DFT results

Compound, Symmetry, System, Functional, Remark, Result, measured
hexagonal LiNbO₂, "P6₃/mmc, hexagonal", "substitutional cobalt impurity at the niobium site (CoNb), 1 out of 8", RS-DDH, -, theoretical widest gap in the density of states around E_F 0.469 eV; theoretical HOMO-LUMO gap 0.469 eV; total magnetic moment per cell 4 μ_B; maximum spin magnetic moment on a single atom 2.502 μ_B, -
YCu4Zn2, I4/mmm, "neutral Y-on-Cu antisite, 28-atom cell, from the pure elements", HSE06 hybrid DFT, doubtful: it includes the strain energy of another functional's geometry, ΔE_f 2.0 eV, -
orthorhombic Ga₃Zn₃Zr₂, "Pmmm, orthorhombic", "neutral zinc vacancy (VZn) (site 1 of 3), 32-site supercell", r2SCAN meta-GGA, -, electronic density of states near the Fermi level (within about 0.4 eV) 0.301 states/eV per atom, -
cubic AsMnRu₂, "Fm3̄m, cubic", "substitutional iron impurity at the ruthenium site (FeRu), 1 out of 16", PBEsol+DMFT, -, largest persistent d-electron local moment in the paramagnet 3.478 μ_B; maximum instantaneous local moment of a d shell 3.648 μ_B, -
trigonal Al₆CoCu₂Ru, "P3m1, trigonal", "(112̄0) face, 8.2 Å thick film", DFT (PBEsol), -, electronic density of states near the Fermi level (within about 0.2 eV) 0.489 states/eV per atom, -
L12 Co₃Ti, -, -, DFT-LDA, -, theoretical band gap 0.0 eV, -
ISY, -, nanosheet, DFT (PBEsol), -, electron affinity χ 3.9 eV, -
Fe4Al3, -, "(001) film, about 10 Å thick ({100} on the underlying cubic axes), with Ga for the outermost Al", WC, -, net magnetic moment μ 1.2 μB/atom, -
tetragonal Cd₄MgO₅, "I4/mmm, tetragonal", "(110) face, 9.3 Å thick film", HSE03, -, electron affinity χ 4.1 eV, -
rhombohedral Br₆K₄Mn, "R3̄c, rhombohedral", "neutral manganese-on-bromine antisite defect (MnBr), 44-site supercell", PBE0, doubtful, theoretical widest gap in the density of states around E_F 2.051 eV, -
monoclinic Se₄TiZr, "P2/m, monoclinic", "substitutional cerium impurity at the zirconium site (CeZr), 1 out of 4", rVV10, -, electronic density of states near the Fermi level (within about 0.4 eV) 0.496 states/eV per atom, -
monoclinic Au₂La₂Ni, "C2/m, monoclinic", "(010) face, 8.0 Å thick film", r2SCAN+rVV10, -, vacuum work function 3.3 eV, -
monoclinic Ga₂Pt₂SrY, "C2/m, monoclinic", "neutral platinum vacancy (VPt), 24-site supercell", HSE06 hybrid DFT, -, electronic density of states near the Fermi level (within about 0.4 eV) 0.510 states/eV per atom, -
tetragonal Fr₄HfTe₄, "I4̄2m, tetragonal", -, DFT (PBEsol), -, softest optical mode frequency at q = 0 (negative if unstable) 23.78 cm-1; mean electronic dielectric constant ε_∞ 4.351; zero-frequency electronic refractive index (directional average) 2.086; birefringence Δn (n_e − n_o) -0.004, -
tetragonal AsO₈ScVY, "I4̄m2, tetragonal", -, revTPSS, -, reciprocal of the direction-averaged inverse hole effective mass 3.580 m_0; ΔH_mix relative to Y₂VAsO₈ (I4̄m2) and Sc₂VAsO₈ (I4̄m2) 27.71 meV atom⁻¹, -
Sc3Sb2S, P-3m1, "neutral S vacancy, 24-atom cell, from the pure elements", mBEEF, doubtful: it includes the strain energy of another functional's geometry, ΔE_f 4.6 eV, -
monoclinic CuLaPdSn₂, "P2₁/m, monoclinic", "(010) face, 11.1 Å thick film", HSE06 hybrid DFT, -, electronic density of states near the Fermi level (within about 0.2 eV) 0.415 states/eV per atom, -
Ag8As, I4/mmm, "Au substituting for Ag (next to 10 Ag and 2 As), 1 in 24", rVV10, -, electronic density of states near the Fermi level (within about 0.4 eV) 0.307 states/eV per atom, -
Ca2RuIrO6, C2/m, -, MS2, -, net magnetic moment μ 0.3 μB/atom, -
rhombohedral BiCuS₂, "R3̄m, rhombohedral", -, PET-OMat-S+D3(BJ) (machine-learned potential), -, cell volume per atom 27 Å³/atom, BiCuS2 (Pnma): volume 21.85 Å³/atom (diffraction)
orthorhombic Au₃Sc₃Sn₂Zn, "Amm2, orthorhombic", -, r2SCAN meta-GGA, -, ΔE_f -0.7 eV atom⁻¹, -
tetragonal Mg₂NaP₂Rb, "P4mm, tetragonal", "neutral rubidium vacancy (VRb), 24-site supercell", HSE06 hybrid DFT, -, theoretical widest gap in the density of states around E_F 1.821 eV; theoretical HOMO-LUMO gap 0.000 eV; total magnetic moment per cell 1 μ_B; maximum spin magnetic moment on a single atom 0.071 μ_B, -
tetragonal LaNiO₄Sr, "I4mm, tetragonal", "(100) face, 9.5 Å thick film", r2SCAN meta-GGA, -, mean NN distance 2.091 Å; height difference between the highest and lowest nuclei in the film 8.012 Å; shortest nearest-neighbor distance 1.841 Å, -
tetragonal Cu₂NbZr₃, "P4/mmm, tetragonal", "(110) face, 9.3 Å thick film", DFT (PBEsol), -, electronic density of states near the Fermi level (within about 0.2 eV) 1.297 states/eV per atom, -